DFT results

At the BEEF-vdW level, PbZnSSe (space group P63mc, no. 186) shows a volume of 29.9 Å³ per atom.
At the LDA level, MnPt2Al4 (space group R-3m, no. 166) shows a volume of 14.4 Å³ per atom.
At the r2SCAN level, Sr2RuAlSe6 (space group Fm-3m) shows a volume of 24.7 Å³ per atom.
According to MACE-MPA-0 (machine-learned potential), CdCuZn2O4 (space group P2/m) has a volume of 11.1 Å³ per atom.
At the r2SCAN level, MnRhCoAl (space group F-43m, no. 216) shows a volume of 12.6 Å³ per atom.
At the r2SCAN+D3(BJ) level, C4H6 (space group C2/m, no. 12) (-2.25% (001) biaxial strain) (remark: doubtful) shows a volume of 8.5 Å³ per atom.
At the r2SCAN level, MgO (space group P3m1, no. 156) shows a volume of 11.8 Å³ per atom. Experimentally, MgO (Fm-3m) has a volume of 9.28 Å³/atom (77 K, diffraction).
At the r2SCAN level, SrMnP (space group P4/nmm, no. 129) (at 4.5 GPa) (remark: doubtful) shows a volume of 20.4 Å³ per atom.
According to PET-MAD-S 1.6 (machine-learned potential), CrV3P4 (space group Pm, no. 6) (+2% (001) biaxial strain) has a volume of 13.3 Å³ per atom.
At the r2SCAN+rVV10 level, Pd4InSn2Sb (space group I4/mmm, no. 139) shows a volume of 20.4 Å³ per atom.
According to SevenNet-l3i5 (machine-learned potential), Sr2WTiO6 (space group C2/m, no. 12) (uniaxial [100] strain of -2.4%) has a volume of 12.9 Å³ per atom.
According to r2SCAN, orthorhombic BaSi2 (+2.4% (100) biaxial strain) has a volume of 30.3 Å³ per atom. As measured, unstrained BaSi2 (Pnma) has a volume of 29.03 Å³/atom (diffraction).
At the PET-OMat-S+D3(BJ) (machine-learned potential) level, CdHgSeTe (space group R3m, no. 160) shows a volume of 32.1 Å³ per atom.
According to r2SCAN, PdNi2Si2 (space group I4/mmm, no. 139) has a volume of 13.0 Å³ per atom.
At the PET-OMat-S (machine-learned potential) level, PuIn2 (space group Cmmm, no. 65) (remark: not the ground state) shows a volume of 25.6 Å³ per atom.
According to HSE06, Mg2AgAlS4 (space group I-4) has a volume of 22.0 Å³ per atom.